Simulation summary

Crystal & Space group & Case & experimental value & Theory & Remark & Result \\
\hline
PtNi$_2$ & I4/mmm & - & - & DFT (LDA) & - & DOS within ~0.2 eV of E$_F$ 1.708 states/eV per atom; mean Fermi speed 2.704 10⁵ m/s; spin polarization around the Fermi energy -69.00 %; maximum site-projected spin moment 0.719 Bohr magnetons \\
WCo$_7$ & P4/mmm & - & - & SevenNet-l3i5 (machine-learned potential) & - & bulk modulus B 214 GPa \\
Zn6GaAl3O12 & Cm & +2% uniaxial strain along [001] & - & DFT-PBE & - & orientationally averaged effective hole mass (harmonic average) 1.177 m_e; strain energy E$_s$ 1.611 meV atom⁻¹; uniaxial normal stress (compression negative) 2.363 GPa \\
SrBe$_3$O$_4$ & P$\bar{6}$2c & - & - & DFT-PBE & - & low-frequency dielectric constant 9 \\
Ti3O5 & C2/m & - & volume 10.93 Å³/atom (diffraction) & DFT-r2SCAN & - & cell volume per atom 11 Å^3/atom \\
InGa2Al3P6 & Pm & +0.5% biaxial strain in the (010) plane & - & DFT-PBEsol & - & d$_{max}$ from Ga to its first coordination shell 2.385 Å; (010) out-of-plane strain -0.303 % \\
MnPtNi$_2$ & Pmm2 & (010) biaxial strain, ε = -1.6% & - & DFT-PBE & - & unit cell dimension a 3.622 Å; unit-cell parameter b 3.802 Å; c-axis length 7.267 Å; density 12.19 g/cm3; average nearest-neighbor distance ⟨d$_{NN}$⟩ 2.514 Å; shortest Pt–neighbor distance in the first coordination shell 2.563 Å \\
RbCuMnS2 & I-4m2 & -4.5% biaxial strain in the (001) plane, other dimensions held & - & DFT-PBE & - & theoretical VBM–CBM gap 0.3 eV \\
AlN & F$\bar{4}$3m & at 3 GPa & - & DFT-PBE & doubtful & orientationally averaged effective hole mass (harmonic average) 0.662 m_e \\
LiGaSe$_2$ & R3m & shear strain of +2.4% between the [1$\bar{1}$00] and [0001] directions & - & PET-OMAD-S (machine-learned potential) & - & frequency of the lowest Γ-point optical mode (negative values denote imaginary frequencies) 52.12 cm^-1 \\
ordered Sn$_{0.25}$Ge$_{0.75}$S$_{0.5}$Se$_{0.5}$ & Pm & (001) biaxial strain, ε = +0.8% & - & optB88-vdW & - & strain energy E$_s$ 0.789 meV atom⁻¹; mean in-plane stress σ$_∥$ (positive = tensile) 0.625 GPa \\
PbMgBr2I2 & Pmm2 & - & - & PBE+D3(BJ) & - & electron band mass 0.98 m_e \\
Ru2Co2PdNi3 & Pmm2 & on the lattice of Fe2Co2PdNi3 & - & DFT-PBEsol & - & DOS within ~0.2 eV of E$_F$ 1.574 states/eV per atom; spin polarization around the Fermi energy -11.54 %; maximum site-projected spin moment 1.178 Bohr magnetons \\
BaSrReSnO6 & P3m1 & on the lattice of BaSrMnSnO6 & - & DFT-PBE & doubtful & maximum site-projected spin moment 2.276 Bohr magnetons \\
CoAgCu$_2$ & Cmmm & - & - & DFT (LDA) & - & DOS within ~0.2 eV of E$_F$ 0.855 states/eV per atom; mean Fermi speed 2.995 10⁵ m/s; spin polarization around the Fermi energy -66.64 %; maximum site-projected spin moment 1.493 Bohr magnetons \\
RbZrFeAs2 & I-4m2 & no spin & - & DFT-r2SCAN & - & DOS within ~0.4 eV of E$_F$ 0.786 states/eV per atom \\
Hg$_2$TeO$_3$ & Pma2 & at 0.5 GPa & - & HSE06@PBE & doubtful: the step to a band edge, which was taken from another method's bands, may not hold here & theoretical VBM–CBM gap 2.8 eV \\
ordered Pd$_3$Ga$_{0.5}$Al$_{0.5}$ & P4/mmm & at 1.5 GPa & - & DFT-PBE & - & DOS within ~0.2 eV of E$_F$ 0.796 states/eV per atom \\
B1 YSe & - & -3% (001) biaxial strain, out-of-plane dimension fixed & - & MACE-MPA-0 (machine-learned potential) & - & frequency of the lowest Γ-point optical mode (negative values denote imaginary frequencies) 171.2 cm^-1 \\
Mn2Ni2N & Cmmm & - & - & DFT-r2SCAN & - & net spin moment 1.6 μB per atom \\
K$_2$ZrWCl$_6$ & P$\bar{3}$m1 & - & - & DFT-PBE & - & cell volume per atom 26 Å^3/atom \\
Hf$_2$Si$_2$Ge$_3$C & Fmm2 & - & - & WC & - & electronic density of states at the Fermi level N(E$_F$) 0.457 states/eV per atom \\
CdSnSbBi & R3m & (0001) biaxial strain, ε = +1.5% & - & DFT-PBEsol & - & unit cell dimension a 4.762 Å; c-axis length 22.14 Å; density 6.437 g/cm3; average nearest-neighbor distance ⟨d$_{NN}$⟩ 2.840 Å; shortest Cd–neighbor distance in the first coordination shell 2.771 Å; d$_{max}$ from Cd to its first coordination shell 3.013 Å \\
hexagonal Nb$_5$Si$_3$ & - & - & density 7.05 g/cm³ (hexagonal, stabilized by carbon, nitrogen and boron), a = 7.536, c = 5.248 Å (γ, Mn5Si3 type (D88)) & DFT-PBEsol & - & density 7.155 g/cm3; average nearest-neighbor distance ⟨d$_{NN}$⟩ 2.594 Å; unit cell dimension a 7.507 Å; c-axis length 5.219 Å; average distance from the Nb site to the atoms in its nearest-neighbour shell 2.928 Å \\